tetragonal LaScSn in No. 139
functional: GGA-PBEsol
min. optical phonon freq. at Γ (imag. as negative): 62.31 cm^-1

trigonal Co3Pd in No. 164
functional: GGA-PBE
net magnetic moment μ: 1.34 μB/atom

hexagonal BP in No. 187, +2% (0001) biaxial strain, out-of-plane dimension fixed
functional: GFN1-xTB (tight binding)
remark: without LO-TO splitting
ω_max(Γ): 832 cm^-1
observed: unstrained BP (zinc blende, F-43m): highest zone-centre phonon 794 cm⁻¹ (300 K, Raman scattering)

rhombohedral GeSi3 in No. 160, 3 GPa
functional: GGA-PBEsol
mean atomic volume: 20.1 A^3/atom

rhombohedral Li2TaVO6 in No. 148
functional: MACE-MPA-0+D3(BJ) (machine-learned potential)
C44: 111.0 GPa

tetragonal Re2MoO9 in No. 123, under biaxial strain of +4.5% in the (110) plane
functional: GGA-PBE
density of states within about 0.4 eV of the Fermi energy: 0.186 states/eV per atom

HfCrN2 in Imm2
functional: GGA-PBE
mean atomic volume: 10.6 A^3/atom

tetragonal Al5InN6 in No. 123
functional: GGA-PBEsol
average electron effective mass: 0.40 m_e

trigonal Mg3SeTe2 in No. 156, +1% (0001) biaxial strain, out-of-plane dimension fixed
functional: GGA-PBEsol
remark: without LO-TO splitting
ω_max(Γ): 294 cm^-1

Ga3As2Sb in Cm
functional: GGA-PBE
mean atomic volume: 26.0 A^3/atom

zinc blende SiGe
functional: DFT-LDA
mean atomic volume: 20.9 A^3/atom

hexagonal VTaSe4 in No. 187, under biaxial strain of +0.8% in the (0001) plane
functional: GGA-PBEsol
net magnetic moment μ: 0.14 μB/atom

monoclinic SnGe6Pb in No. 6
functional: GFN1-xTB (tight binding)
G_Hill: 23.91 GPa
polycrystalline Young's modulus (Hill): 63.39 GPa

trigonal InGaAlP3 in No. 156, under biaxial strain of +1% in the (0001) plane
functional: GGA-PBEsol
lattice parameter along the a axis: 3.992 Å
c lattice constant: 9.673 Å
ρ_calc: 3.788 g cm⁻³
average distance from each atom to its closest neighbor: 2.393 Å
shortest Al nearest-neighbour distance: 2.353 Å
distance from Al to its farthest first-shell neighbor: 2.415 Å

cubic Pt7Cu in No. 225
functional: PET-OMat-S (machine-learned potential)
longitudinal sound velocity v_l (polycrystalline): 3.850 km s⁻¹
transverse wave speed c_T in a polycrystalline solid: 1.677 km s⁻¹
Debye temperature from elastic wave velocities: 227.7 K

monoclinic Ga3Al3Bi2N4 in No. 8
functional: GGA-PBEsol
mean atomic volume: 15.5 A^3/atom

hexagonal Sc6TiTe2 in No. 189
functional: DFT-LDA
mean atomic volume: 21.6 A^3/atom

B2 TiFe
functional: r²SCAN
remark: without LO-TO splitting
ω_max(Γ): 260 cm^-1

trigonal VMoSeTe3 in No. 164
functional: rev-vdW-DF2
heat of formation: -0.36 eV/atom

orthorhombic Nb3WO8 in No. 65, 12 GPa
functional: GGA-PBEsol
density of states within about 0.4 eV of the Fermi energy: 0.439 states/eV per atom

rhombohedral MnCo3 in No. 166
functional: PET-OMat-S (machine-learned potential)
min. optical phonon freq. at Γ (imag. as negative): 103.0 cm^-1

hexagonal LiI in No. 186
functional: GW (G0W0@PBE)
calculated min. direct gap: 6.430 eV
observed: LiI (P63mc): optical gap 6.12 eV (film, exciton spectrum)

trigonal BiAlPAs in No. 156
functional: GGA-PBEsol
density of states within about 0.2 eV of the Fermi energy: 0.152 states/eV per atom
average band velocity magnitude at E_F: 4.608 10⁵ m/s

PbMgSeTe in P3m1, at 4.5 GPa
functional: GGA-PBEsol
calculated bandgap: 0.59 eV

rock salt PbTe in No. 225, -1.5% (110) biaxial strain, out-of-plane dimension fixed
functional: GGA-PBE
energy difference ΔE with respect to the unstrained lattice: 4.849 meV atom⁻¹
mean in-plane stress σ_∥ (positive = tensile): -1.505 GPa

monoclinic LiAu in No. 10
functional: PBE+D3
density of states within about 0.2 eV of the Fermi energy: 0.277 states/eV per atom

wurtzite GaN, under biaxial strain of -0.5% in the (0001) plane
functional: HSE06@PBE
calculated bandgap: 3.24 eV
observed: unstrained GaN (2H, P63mc): band gap 3.4 eV

monoclinic YLuSi2O7 in No. 15
functional: WC
remark: doubtful: it includes the strain energy of another functional's geometry
heat of formation: -3.25 eV/atom

ReO3-type WO3
functional: GGA-PBE
ρ_calc: 6.829 g cm⁻³
average distance from each atom to its closest neighbor: 1.917 Å
lattice parameter along the a axis: 3.834 Å
smallest separation between any tungsten atom and another atom: 1.917 Å
observed: a = 3.772 Å (powder); WO3 (P21/c): density 7.16 g/cm³ (specific gravity)

tetragonal VO in No. 139, shear strain of +1.8% between the [110] and [001] directions
functional: GGA-PBE
density of states within about 0.4 eV of the Fermi energy: 0.537 states/eV per atom
maximum local spin moment: 2.010 μ_B
energy difference ΔE with respect to the unstrained lattice: -0.135 meV atom⁻¹
tangential stress: -0.185 GPa

CdZnS2 in P3m1
functional: PET-OMat-S (machine-learned potential)
min. optical phonon freq. at Γ (imag. as negative): 55.56 cm^-1

Hf8Si7Ge in Fmmm, on the lattice of Ti8Si7Ge
functional: GGA-PBEsol
density of states within about 0.4 eV of the Fermi energy: 0.365 states/eV per atom